DFT results

monoclinic Fe<sub>3</sub>CoPt<sub>4</sub> (C2/m); PET-OMat-S (machine-learned potential); formation energy from the elements: -0.21 eV/atom
MgZn3O4 (P3m1); DFT (PBEsol); formation energy from the elements: -1.79 eV/atom
trigonal TaW<sub>5</sub>N<sub>6</sub> (P3m1); DFT (PBE); formation energy from the elements: -0.17 eV/atom
Mn3FeF8 (P2/m); DFT (PBEsol); formation energy from the elements: -2.17 eV/atom
bismuth niobium telluride BiNbTe₄ (P2₁/m); PBE+D3(BJ); formation energy from the elements: -0.18 eV/atom
rhombohedral BaAl<sub>2</sub>HfO<sub>6</sub> (R32); DFT (PBE) (remark: doubtful: it includes the strain energy of another functional's geometry); formation energy from the elements: -2.93 eV/atom
orthorhombic KLaTi<sub>2</sub>O<sub>6</sub> (Pmm2); DFT (PBE); formation energy from the elements: -3.07 eV/atom
monoclinic Al<sub>3</sub>B<sub>3</sub>N<sub>4</sub>P<sub>2</sub> (Cm); PET-OMAD-S (machine-learned potential); formation energy from the elements: -0.53 eV/atom
Zn3SeTe2 (C222); DFT (PBEsol); formation energy from the elements: -0.47 eV/atom
trigonal TaW<sub>3</sub>S<sub>4</sub>Se<sub>4</sub> (P3m1); DFT (PBEsol) (remark: doubtful: it includes the strain energy of another functional's geometry); formation energy from the elements: -0.82 eV/atom
rhombohedral Cs<sub>2</sub>ZrBr<sub>3</sub>I<sub>3</sub> (R3m); WC (remark: doubtful: it includes the strain energy of another functional's geometry); formation energy from the elements: -1.64 eV/atom
orthorhombic HfGeO<sub>4</sub> (Cmmm); DFT-LDA; formation energy from the elements: -2.95 eV/atom
Ca3La3Sn2 (Pmmm); revPBE (remark: doubtful: it includes the strain energy of another functional's geometry); formation energy from the elements: -0.36 eV/atom
rhombohedral Sr<sub>2</sub>N (R-3m); r2SCAN meta-GGA (remark: doubtful: it includes the strain energy of another functional's geometry); formation energy from the elements: -0.71 eV/atom
Bi<sub>4</sub>Sb<sub>2</sub>S<sub>9</sub>, two-dimensional crystal; DFT (PBE); formation energy from the elements: -0.29 eV/atom
trigonal Hf<sub>2</sub>GeO<sub>6</sub> (P-3m1); DFT (PBEsol); formation energy from the elements: -2.76 eV/atom
Cd2HgS2Se (P3m1); PBE+D3(BJ); formation energy from the elements: -0.50 eV/atom
rhombohedral Mg<sub>6</sub>ZnSe<sub>7</sub> (R-3m); PW91; formation energy from the elements: -1.22 eV/atom
monoclinic MnCoB<sub>2</sub> (P2<sub>1</sub>/m); MACE-MPA-0 (machine-learned potential) (remark: not the ground state); formation energy from the elements: -0.43 eV/atom
Ag2S (Cmcm), started as Cmcm; DFT (PBEsol); formation energy from the elements: -0.04 eV/atom; vs expt.: Ag2S (α): formation enthalpy -32.6 kJ/mol (298.15 K)
hexagonal HfS<sub>2</sub> (P6<sub>3</sub>mc); PET-OMAD-S (machine-learned potential) (remark: doubtful: it includes the strain energy of another functional's geometry); formation energy from the elements: -1.60 eV/atom
tetragonal CaTiO<sub>2</sub>S (P4/mmm); DFT (PBE); formation energy from the elements: -2.47 eV/atom
hexagonal Y<sub>5</sub>Sb<sub>3</sub> (P6<sub>3</sub>/mcm); DFT (PBEsol); formation energy from the elements: -1.04 eV/atom; vs expt.: formation enthalpy -888.4 kJ/mol, or -1.151 eV/atom (powder, high-temperature direct synthesis calorimetry)
tetragonal FeTiSbO<sub>6</sub> (P4<sub>2</sub>nm); PBE+U; formation energy from the elements: -2.38 eV/atom